According to DFT-r2SCAN, Hg₂Mg₂S₃Te [Cmmm, #65] has a calculated band gap of 0.00 eV.

According to DFT-PBEsol, Fr₂AsOF₅ [I4mm, #107] (remark: doubtful) has a hole effective mass (harmonic mean over directions) of 2.575 m₀.

According to DFT-PBEsol, Cr₂SrC₂ [I4/mmm, #139] (-1% biaxial strain in the (001) plane) has a magnetization M of 0.11 Bohr magnetons per atom.

At the DFT-r2SCAN level, Al₂InP₂Sb [Cm, #8] shows a minimum first-shell distance around Sb of 2.624 angstrom and a maximum distance from Sb to its first-shell neighbors of 2.805 angstrom.

According to HSE06+D3, Al₂Mg₂Te₄Se [P3̄m1, #164] (+1% uniaxial strain along [1-100]) has a minimum first-shell distance around Se of 2.825 angstrom and a maximum distance from Se to its first-shell neighbors of 2.855 angstrom.

At the HISS level, Ga₂InTe₂Se [Cm, #8] shows a calculated band gap of 1.84 eV.

At the DFT-HSE06 level, silver lanthanum double molybdate [I4̄, #82] shows a calculated band gap of 4.28 eV.

At the r2SCAN+rVV10 level, In2GaF5 [I4mm] (+2% uniaxial strain along [110]) shows a volume per atom of 19.0 A^3/atom.

At the r2SCAN+D3(BJ) level, InGaTe2S [Cm] shows a hole effective mass (harmonic mean over directions) of 0.395 m₀, an ω_max(Γ) of the simulation cell of 319.8 cm^-1 and an enthalpy of mixing ΔH_mix from the Cmc21 end members InGaS₃ and InGaTe₃ of 61.23 meV/atom.

According to DFT-PBEsol, RhTiLiSi [F4̄3m, #216] has a volume per atom of 12.9 A^3/atom.

According to DFT-r2SCAN, scheelite-type lutetium vanadate (+1.2% biaxial strain in the (110) plane) has a volume per atom of 11.5 A^3/atom. When unstrained LuVO4 (I41/amd) is measured, the volume is 12.80 Å³/atom (298 K, diffraction).

At the DFT-PBEsol level, Na2ZnGeTe4 [I-4] (remark: without LO-TO splitting) shows an ω_max(Γ) of 226 cm^-1.

According to DFT-PBEsol, Al₂Ga₃As₄Sb [R3m, #160] has a single-crystal elastic constant C44 of 33.22 GPa, a ν_VRH of 0.261, a HV (empirical estimate) of 5.553 GPa, a longitudinal sound speed in the polycrystalline material of 4.894 km s⁻¹, a transverse elastic wave velocity in the polycrystal of 2.784 km s⁻¹ and a Debye temperature ΘD from the average sound velocity of 319.6 K.

At the DFT-r2SCAN level, Ta3V2 [I4/mmm] shows a volumetric mass density of 13.23 g/cm^3, a mean NN distance of 2.726 angstrom, a cell parameter a of 3.179 angstrom, a lattice parameter c of 16.02 angstrom and a mean bond length between the V site and its 8 nearest neighbours of 2.734 angstrom.

According to DFT-r2SCAN, ZnIr₂Sr [R3̄m, #166] has a density of states within about 0.2 eV of the Fermi energy of 0.758 states/eV per atom, a ⟨vF⟩ of 2.738 10⁵ m/s, an ab-plane unscreened plasma frequency of 3.105 eV, an intraband plasma energy for polarisation parallel to the c axis of 1.040 eV, a ρ0λ averaged over transport directions of 21.88 10⁻¹⁶ Ω m² and a (ρλ)_ab of 15.02 10⁻¹⁶ Ω m².

At the HISS level, Ag2CdSiSeTe3 [Cm] (-2.4% biaxial strain in the (100) plane) shows a calculated lowest direct band-gap energy E_dir of 1.623 eV, an E_strained − E_unstrained of 8.766 meV/atom and an average in-plane normal stress (+ tensile, − compressive) of -1.956 GPa.